## ordered Zn0.5Cd1.5GePbAs4 in C2, #5
PET-MAD-S 1.6 (machine-learned potential) results
volume: 26.7 Å³/atom

## Cd2ZnS2Te in Cm
Stillinger-Weber (force field) results
volume: 25.8 Å³/atom

## Sr-Rh-Zn compound SrRhZn in Pnma, #62
r²SCAN+D3(BJ)-ATM results
volume: 20.8 Å³/atom

## Sr4SbAsBr2 in P21/m, #11
MACE-MPA-0 (machine-learned potential) results
volume: 36.1 Å³/atom

## RuI3 in R-3
optB88-vdW results
volume: 33.6 Å³/atom

## Hf8Al in I4/mmm
PET-OMat-S (machine-learned potential) results
volume: 21.6 Å³/atom

## Cu3Au-type CrPt3
GGA-PBEsol results
volume: 14.4 Å³/atom
measured: volume 14.52 Å³/atom (diffraction)

## Sn2Si3GeSe12 in P1, #1
r²SCAN results
volume: 28.4 Å³/atom

## H4MnS2Cl2 in C2/m
r²SCAN+D3(BJ) results
volume: 16.4 Å³/atom

## lanthanum oxide La2O3 in R-3c, #167
revTPSS results
volume: 17.5 Å³/atom
measured: La2O3 (Ia-3): volume 18.62 Å³/atom (diffraction)

## ordered BeMg2Te1.5SeS0.5 in Cm, #8
PET-OMAD-S (machine-learned potential) results
volume: 25.3 Å³/atom

## BaMgN4 in C2
r²SCAN results
volume: 15.3 Å³/atom

## ZrNbSb in Fmmm
PET-OMat-S (machine-learned potential) results
volume: 21.4 Å³/atom

## Rb4In4PoTe3 in Cm, #8
PET-MAD-S 1.6 (machine-learned potential) results
volume: 39.9 Å³/atom

## lithium azide (LiN3)
HSE results
volume: 11.0 Å³/atom

## Li-Cd-Ti compound Li2Cd2Ti in P4/m, #83
GGA-PBEsol results
volume: 17.4 Å³/atom